Calculated properties

At the LDA level, zinc-blende CdTe (F-43m) (+1% biaxial strain in the (001) plane) shows a V/N of 32.8 Å3/atom. Experimentally, unstrained CdTe (F-43m) has a volume of 34.01 Å³/atom (diffraction).
At the LDA level, γ''-iron mononitride shows a V/N of 8.9 Å3/atom. As measured, it has a volume of 9.99 Å³/atom (diffraction).
At the PET-OMat-S (machine-learned potential) level, zinc-blende BP (F-43m) (+1.2% biaxial strain in the (001) plane) shows a V/N of 12.0 Å3/atom. In the lab, unstrained BP (F-43m) shows a volume of 11.77 Å³/atom (diffraction).
At the PBEsol level, LaAlGe (lanthanum aluminum germanide) (I4$_{1}$md) shows a V/N of 22.8 Å3/atom. Experiment gives it a volume of 23.23 Å³/atom (diffraction).
According to r2SCAN, Na3As-type trisodium phosphide (under biaxial strain of -1% in the (0001) plane) has a V/N of 22.8 Å3/atom. Measurements on unstrained Na3P (P63/mmc) find a volume of 23.32 Å³/atom (165 K, diffraction).
At the PBEsol level, α-titanium (under biaxial strain of -1.5% in the (0001) plane) shows a V/N of 16.4 Å3/atom. Measurements on unstrained Ti (P63/mmc) find a volume of 17.66 Å³/atom (diffraction).
At the WC level, AlB$_{2}$P$_{2}$As (I$\bar{4}$m2) shows a V/N of 15.0 Å3/atom.
At the MACE-MPA-0 (machine-learned potential) level, AlPt (R$\bar{3}$m) shows a V/N of 15.0 Å3/atom.
According to LDA, Tl$_{3}$Ca (Pm$\bar{3}$m) has a V/N of 25.8 Å3/atom. Measurements on Tl3Ca (Pm-3m) find a volume of 27.54 Å³/atom (diffraction).
According to r2SCAN+SOC, Nb$_{2}$TaTi (Fm$\bar{3}$m) has a V/N of 17.7 Å3/atom.
According to PBEsol, alpha-germanium(II) telluride (under an applied pressure of 3 GPa) has a V/N of 24.7 Å3/atom. Experiment gives GeTe (Fm-3m) at ambient pressure a volume of 27.27 Å³/atom (diffraction).
At the PBE level, VZrC2 (R-3m) shows a V/N of 10.9 Å3/atom.
At the PET-OMat-S (machine-learned potential) level, Al$_{2}$AsSb (P$\bar{4}$m2) (under an applied pressure of 4 GPa) shows a V/N of 25.2 Å3/atom.
At the PBE level, D022-Ga$_{3}$Ti (I4/mmm) shows a V/N of 15.9 Å3/atom. In the lab, it shows a volume of 15.67 Å³/atom (diffraction).
According to rev-vdW-DF2, sphalerite zinc monoselenide (uniaxial strain ε = -0.8% along [001]) has a V/N of 23.5 Å3/atom. In the lab, unstrained ZnSe (F-43m) shows a volume of 22.55 Å³/atom (diffraction).
At the PW91 level, NiAs-type ScTe (P63/mmc) shows a V/N of 25.8 Å3/atom.
At the LDA level, Ga$_{2}$PdLi (Fm$\bar{3}$m) shows a V/N of 13.6 Å3/atom. Experimentally, it has a volume of 13.87 Å³/atom (diffraction).
At the PBEsol level, GaBP$_{2}$ (P3m1) (under biaxial strain of +2% in the (0001) plane) shows a V/N of 16.1 Å3/atom.
At the PET-OMat-S (machine-learned potential) level, NbRuN (P4/nmm) shows a V/N of 12.8 Å3/atom.
According to PBE, layered lithium cobalt dioxide (under an applied pressure of 10 GPa) has a V/N of 7.8 Å3/atom. Experiment gives LiCoO2 (R-3m) at ambient pressure a volume of 8.04 Å³/atom (298 K, diffraction).
According to r2SCAN, fluorite ceric oxide (under an applied pressure of 2.5 GPa) has a V/N of 13.3 Å3/atom. Experimentally, CeO2 (Fm-3m) at ambient pressure has a volume of 13.18 Å³/atom (298 K, diffraction).
According to PET-OMat-S (machine-learned potential), GeSi$_{3}$ (P$\bar{4}$m2) has a V/N of 21.1 Å3/atom.
According to PBEsol, ZnGeN2 (R3m) has a V/N of 11.5 Å3/atom. In the lab, ZnGeN2 (Pna21) shows a volume of 11.40 Å³/atom (diffraction).
At the r2SCAN level, hcp elemental ruthenium shows a V/N of 13.5 Å3/atom. In experiments on it, the volume is 13.57 Å³/atom (diffraction).
According to rSCAN, LiAlSi (F-43m) (at 2.5 GPa) has a V/N of 16.7 Å3/atom. Measurements on LiAlSi (F-43m) at ambient pressure find a volume of 17.38 Å³/atom (diffraction).
According to EAM (force field), Pt (Fm-3m) (-3% biaxial strain in the (001) plane) has a V/N of 14.9 Å3/atom. When unstrained Pt (Fm-3m) is measured, the volume is 15.08 Å³/atom (diffraction).
According to PBE, hcp yttrium has a V/N of 32.7 Å3/atom. Experiment gives it a volume of 33.01 Å³/atom (diffraction).
According to PBE, TaZr$_{2}$C$_{2}$N (P$\bar{3}$m1) has a V/N of 12.1 Å3/atom.
According to PBEsol, AlRu$_{3}$ (Fm$\bar{3}$m) has a V/N of 13.6 Å3/atom.
According to PBEsol+SOC, Ba (elemental barium) (Im$\bar{3}$m) has a V/N of 58.0 Å3/atom. Measurements on it find a volume of 63.44 Å³/atom (300 K, diffraction).
According to optB88-vdW, HfSiC2 (P3m1) has a V/N of 13.2 Å3/atom.
At the PBEsol level, cubic gallium(III) antimonide (under an applied pressure of 1 GPa) shows a V/N of 28.0 Å3/atom.